First-principles data

| Formula | Space group | System | Theory | Remark | Result | experimental value |
|---|---|---|---|---|---|---|
| high-pressure orthorhombic FeP4 | - | - | GW (G0W0@r2SCAN) | - | calculated E_g (direct) 1.47 eV; Z factor at the valence band edge 0.71; CBM quasiparticle weight Z 0.74 | FeP4 (monoclinic, P21/c): band gap = 0.32 eV (300 K, thermal gap, twice the resistivity activation energy, resistivity vs temperature) |
| Fr2Fe2Cl7 | Cm | - | HSE06 | - | calculated E_g (direct) 1.98 eV | - |
| BaCuSF | P4/nmm | on the r2SCAN structure | G0W0@r2SCAN | - | calculated E_g (direct) 3.15 eV | optical gap = 3.2 eV (at about 300 K) |
| Ag2ZnGeSe4 | I-4 | - | GW (G0W0@r2SCAN) | - | calculated E_g (direct) 1.46 eV; calculated SOC-corrected band gap 1.43 eV; calculated lowest direct bandgap including spin-orbit interaction 1.43 eV | - |
| Rb6I2Cl3 | C2/m | - | HSE06 | - | calculated E_g (direct) 0.83 eV; calculated SOC-corrected band gap 0.60 eV | - |
| C20H22F6S2Sb | P-1 | - | HSE06 | - | calculated E_g (direct) 1.28 eV | - |
| K8Br4Cl3 | C2/m | - | HSE06 | - | calculated E_g (direct) 1.01 eV | - |
| DyVO3 | P21/c | - | HSE06 | 4f levels left out | calculated E_g (direct) 2.79 eV | - |
| chalcopyrite CuAlSe2 | - | - | GW (G0W0@r2SCAN) | - | calculated E_g (direct) 2.48 eV; calculated SOC-corrected band gap 2.46 eV; calculated lowest direct bandgap including spin-orbit interaction 2.46 eV | band gap = 2.67 eV (295 K), band gap = 2.71 eV (chalcopyrite) |
| Ag2Te2O7 | Imma | - | GW (G0W0@HSE06) | - | calculated E_g (direct) 1.46 eV | - |
| TiFeCoAl | F-43m | - | GW (G0W0@r2SCAN) | - | calculated E_g (direct) 0.40 eV; Z factor at the valence band edge 0.70; CBM quasiparticle weight Z 0.65 | - |
| CaV2O6 | C2/m | with r2SCAN cell and atomic positions | G0W0@PBE | - | calculated E_g (direct) 4.94 eV | - |
| CsCuS6 | P-1 | cell and ions relaxed in r2SCAN+rVV10 | G0W0@r2SCAN, plus r2SCAN's shift by spin-orbit coupling | - | calculated E_g (direct) 2.36 eV | band gap = 2.2 eV |
| Cu2CdGeTe2S2 | C2 | - | GW (G0W0@r2SCAN) | - | calculated E_g (direct) 0.96 eV; calculated SOC-corrected band gap 0.92 eV; calculated lowest direct bandgap including spin-orbit interaction 0.92 eV | - |
| FeBON | Pmc21 | - | HSE06 | - | calculated E_g (direct) 2.56 eV | - |